Computed values

hybrid DFT (HSE06) predicts that Ba12Sr4Ca7Mo8O45(BO3) (space group P1) has a formation enthalpy of -2.69 eV per atom.

r2SCAN+rVV10 gives BiLiNa2O4 (space group P2/c) a formation enthalpy of -1.62 eV per atom.

DFT (r2SCAN) predicts that Pd17Tl7 (space group P4/mmm) has a formation enthalpy of -0.21 eV per atom.

DFT (r2SCAN) predicts that Hf2N3Pb2Zr (space group I4/mmm) (ISPIN = 1) has a formation enthalpy of -1.21 eV per atom.

DFT (r2SCAN) predicts that CoSi (space group Pnma) has a formation enthalpy of -0.43 eV per atom. In experiments on CoSi (P213), the formation enthalpy is -94.59 kJ/mol (298 K, Knudsen effusion mass spectrometry).

DFT (r2SCAN) gives BiPbPd5 (space group I4/mmm) a formation enthalpy of -0.27 eV per atom.

DFT (r2SCAN) gives BaCaGe (space group Pnma) a formation enthalpy of -0.72 eV per atom.

DFT (r2SCAN) gives ThNTe (space group P4/nmm) a formation enthalpy of -1.55 eV per atom.

hybrid DFT (HSE06) gives HfGeO4 (space group I41/a) a formation enthalpy of -2.68 eV per atom.

DFT (r2SCAN) predicts that Ir2RuSi2Ti2 (space group I-42d) has a formation enthalpy of -0.98 eV per atom.

DFT (r2SCAN) gives CdScTeS (space group I4/mmm) a formation enthalpy of -1.05 eV per atom.

DFT (r2SCAN) predicts that Fe2Hg3Mn2Rh5 (space group Cmme) has a formation enthalpy of -0.21 eV per atom.

DFT (r2SCAN) gives BaAg2GeS4 (space group I-42m) a formation enthalpy of -0.93 eV per atom.

DFT (r2SCAN) gives CoGe2Th (space group Immm) a formation enthalpy of -0.59 eV per atom.

r2SCAN+rVV10 gives NaGdAg8Cd2Sn4Se8S8 (space group C2) a formation enthalpy of -0.53 eV per atom.

r2SCAN+rVV10 gives As8Bi14S12SnTc (space group P3m1) a formation enthalpy of -0.19 eV per atom.

DFT (r2SCAN) predicts that Ge2Po6Ra3 (space group R-3c) has a formation enthalpy of -0.95 eV per atom.

DFT (r2SCAN) predicts that AlFe2Ni3 (space group P4/mmm) has a formation enthalpy of -0.25 eV per atom.

r2SCAN+rVV10 gives Cs2PdSb2 (space group Cmcm) a formation enthalpy of -0.62 eV per atom.

DFT (r2SCAN) predicts that Ni3Pt3GeSi2 (space group P-62m) has a formation enthalpy of -0.51 eV per atom.

DFT (r2SCAN) gives Zr2InC MAX phase (space group P63/mmc) a formation enthalpy of -0.83 eV per atom.

r2SCAN+U predicts that zinc orthovanadate (space group P2_1/c) has a formation enthalpy of -2.07 eV per atom.

DFT (r2SCAN) gives Al5Mn6Ti (space group Immm) a formation enthalpy of -0.31 eV per atom.

DFT (r2SCAN) predicts that Co2GeTeTi2 (space group I-42d) has a formation enthalpy of -0.63 eV per atom.

DFT (r2SCAN) gives Co5Pt4 (space group I4/mmm) a formation enthalpy of -0.11 eV per atom.

HSEsol predicts that H5IrMg2 (space group P4/nmm) has a formation enthalpy of -0.50 eV per atom.

r2SCAN+D4 gives GeS (space group R-3m) a formation enthalpy of -0.26 eV per atom. Experiment gives GeS (Pnma) a formation enthalpy of -69 kJ/mol (298 K).

DFT (r2SCAN) gives CuNbNi2 (space group I4/mmm) a formation enthalpy of -0.14 eV per atom.

DFT (r2SCAN) gives Ni4PSi7 (space group P-43m) a formation enthalpy of -0.29 eV per atom.

DFT (r2SCAN) gives Ni8OSe15 (space group P1) a formation enthalpy of -0.32 eV per atom.

DFT (r2SCAN) gives NNd5Se4 (space group C2/m) a formation enthalpy of -2.00 eV per atom.

r2SCAN+rVV10 predicts that Al4CoLa4Ni3 (space group Pmc2_1) has a formation enthalpy of -0.44 eV per atom.